Simulation summary

- Pd3Fe (Pm-3m), in the Ni3Fe lattice: EAM (force field) Voigt–Reuss–Hill shear modulus 97.71 GPa, polycrystalline Young's modulus (Hill) 275.2 GPa, elastic constant C11 548.0 GPa, elastic constant C12 477.2 GPa, elastic constant C44 187.2 GPa, Poisson's ratio νH in the Hill approximation 0.408
- ordered Ba0.5Sr0.5RuO3 (Imm2), under biaxial strain of +2% in the (001) plane: DFT-PBE net magnetization 0.4 Bohr magnetons per atom
- Al2SnO5 (Cmcm), under biaxial strain of -0.8% in the (001) plane: DFT-PBEsol (remark: doubtful) hole effective mass mh* harmonically averaged over directions 2.246 m_e
- ordered Zn0.5Hg0.5S0.75Se0.25 (Pmm2), -0.8% [100] uniaxial strain: Stillinger-Weber (force field) E_strained − E_unstrained 0.370 meV per atom, σ (uniaxial, tension positive) -0.629 GPa
- CdMnSe2 (Cm), +1.5% [001] uniaxial strain: DFT (LDA) (remark: doubtful) hole effective mass mh* harmonically averaged over directions 0.372 m_e
- HfW3Mo2N6 (C2/m), pressurized to 4 GPa: DFT-PBE first-shell Mo bond distance (max.) 2.265 Å, volumetric strain -1.148 %
- ScNbO4 (Cmmm), +1.2% shear strain between [100] and [001]: DFT (r2SCAN) mean nearest-neighbor separation 1.996 Å, shortest Nb–neighbor distance in the first coordination shell 1.952 Å, first-shell Nb bond distance (max.) 2.021 Å
- GeBr4 (P-43m), +1.5% biaxial strain in the (001) plane: r²SCAN+D3(BJ) (remark: doubtful) hole effective mass mh* harmonically averaged over directions 2.474 m_e
- RhNiAl2 (P4/mmm): MACE-MPA-0 (machine-learned potential) Voigt–Reuss–Hill shear modulus 86.66 GPa, polycrystalline Young's modulus (Hill) 224.4 GPa, elastic constant C11 263.8 GPa, elastic constant C12 142.8 GPa, elastic constant C13 140.0 GPa, elastic constant C33 265.0 GPa
- YbCrMnBi2 (P3m1), under biaxial strain of +3% in the (0001) plane, other dimensions fixed: DFT-PBE (remark: 4f moments left out) electronic DOS in a window of about ±0.2 eV centered on the Fermi energy 0.511 states/eV per atom, near-EF spin polarization -52.47 %, maximum spin magnetic moment on a single atom 3.976 Bohr magnetons, E_strained − E_unstrained 11.78 meV per atom, ⟨σ∥⟩ (tension positive) 2.306 GPa
- Ge9Si (R3m), -0.5% biaxial strain in the (0001) plane: DFT (r2SCAN) theoretical minimum direct band gap 0.603 eV
- RbAlSiO4 (P63), in the KAlSiO4 lattice: HSE06@PBE theoretical Eg 6.6 eV
- beta-Ta (P42/mnm), -1% uniaxial strain along [001]: DFT-PBEsol lattice parameter a 10.15 Å, cell length c 5.228 Å, ρ 16.72 g cm⁻³, mean nearest-neighbor separation 2.699 Å, shortest Ta–neighbor distance in the first coordination shell 2.608 Å, first-shell Ta bond distance (max.) 3.331 Å [observed: unstrained Ta (β, P42/mnm): a = 10.194, c = 5.313 Å, density 16.326 g/cm³]
- polar orthorhombic ZrO2: DFT (r2SCAN) enthalpy of formation -3.8 eV per atom [observed: ZrO2 (phase not stated): formation enthalpy -1100.6 kJ/mol (298 K)]
- Bi2RuFeO6 (R3): DFT-PBE electronic DOS in a window of about ±0.2 eV centered on the Fermi energy 0.664 states/eV per atom, near-EF spin polarization -1.02 %, maximum spin magnetic moment on a single atom 3.681 Bohr magnetons
- Pb3Hg2Te5 (C2/m), under biaxial strain of -1.2% in the (100) plane: DFT-PBEsol first-shell Pb bond distance (max.) 3.184 Å, ε⊥ (normal to the (100) plane) 1.551 %
- CdSnZn2O4 (C2/m), in the MgSnZn2O4 lattice: DFT-PBE mean nearest-neighbor separation 2.133 Å, average distance from the Cd site to its 6 nearest neighbors 2.325 Å
- Si (P63/mmc): PET-OMAD-S (machine-learned potential) lowest optical-branch frequency at the BZ center (negative for an imaginary mode) -25.89 1/cm
- MnS2 (Fd-3m), spins alternating (001) planes: DFT-PBE (remark: doubtful: it includes the strain energy of another functional's geometry) E − EFM (FM-initialized reference) 44.79 meV per Mn atom
- tetragonal BaTiO3 (P4mm), -4.5% uniaxial strain along [001], other dimensions held: DFT (LDA) hole effective mass mh* harmonically averaged over directions 1.143 m_e
- Fe3Mn6GeSi2 (P-3m1): DFT-PBEsol net magnetization 0.5 Bohr magnetons per atom
- BN (P-6m2), +0.5% uniaxial strain along [11-20]: DFT (r2SCAN) theoretical minimum direct band gap 5.110 eV [observed: BN (hexagonal (layered), P63/mmc): smallest direct gap 6.42 eV (film, 300 K, photocurrent excitation spectroscopy)]
- Mg3PbF8 (Pm-3m): BLYP enthalpy of formation -3.1 eV per atom
- ordered Ba0.5Ca0.5ZrO3 (I-42m): DFT-PBEsol hole effective mass mh* harmonically averaged over directions 1.276 m_e
- ordered Al0.75Ga0.25Sb0.5As0.5 (Fmm2), under biaxial strain of -0.8% in the (001) plane: LAK theoretical minimum direct band gap 1.177 eV
- VIrSi (F-43m): DFT-PBEsol enthalpy of formation -0.6 eV per atom
- K2Hg3Pb2S8 (C2): r²SCAN+D3(BJ) enthalpy of formation -0.5 eV per atom
- ordered Ge2.5Sn0.5N4 (I-4): PET-OMat-S (machine-learned potential) lowest optical-branch frequency at the BZ center (negative for an imaginary mode) 105.8 1/cm
- SnTa2CGe2 (P3m1): rev-vdW-DF2 ρ 9.249 g cm⁻³, mean nearest-neighbor separation 2.366 Å, lattice parameter a 3.143 Å, cell length c 13.39 Å, average distance from the Ta site to its first coordination shell 2.427 Å
- KCo2Se2 (I4/mmm), pressurized to 1.5 GPa: DFT (r2SCAN) electronic DOS in a window of about ±0.2 eV centered on the Fermi energy 0.459 states/eV per atom, near-EF spin polarization 4.99 %, maximum spin magnetic moment on a single atom 1.924 Bohr magnetons [observed: KCo2Se2 (I4/mmm): ordered moment 0.6 μB (for Co, give or take 0.1, at 3.5 K, by neutron diffraction, on a powder)]
- ordered PbHf0.5Zr0.5O3 (R3m), pressurized to 6 GPa: RPBE hole effective mass mh* harmonically averaged over directions 0.778 m_e
- BiYO2Te (I4mm), +0.8% [100] uniaxial strain: PET-OMat-S+D3(BJ) (machine-learned potential) E_strained − E_unstrained 1.076 meV per atom, σ (uniaxial, tension positive) 2.259 GPa